| compound | space group | method | remark | highest-frequency Γ mode without LO–TO splitting [1/cm] | expt. |
|---|---|---|---|---|---|
| tetragonal BiOBr | P4/nmm | HSE06+D3 | without LO-TO splitting | 485 | - |
| cubic barium difluoride | - | r²SCAN+rVV10 | without LO-TO splitting | 249 | highest zone-centre phonon = 240.9 cm⁻¹ (fluorite, single crystal, 300 K, Raman spectroscopy) |
| half-Heusler FeZrTe | - | DFT (r2SCAN) | without LO-TO splitting | 237 | - |
| CuZnP | F-43m | DFT (r2SCAN) | without LO-TO splitting | 213 | - |
| mercury dithiocyanate | C2/m, No. 12 | r²SCAN+rVV10 | without LO-TO splitting | 2133 | highest zone-centre phonon = 2112 cm⁻¹ (Raman spectroscopy) |
| Rb3GeS3 | C2/m | r²SCAN+rVV10 | without LO-TO splitting | 388 | - |
| Ge7Si | P-43m, No. 215 | r²SCAN+rVV10 | without LO-TO splitting | 390 | - |
| orthorhombic ruthenium ditelluride | - | DFT (r2SCAN) | without LO-TO splitting | 236 | RuTe2 (Pa-3): highest zone-centre phonon = 247 cm⁻¹ (single crystal, 80 K, far-infrared reflectance peak) |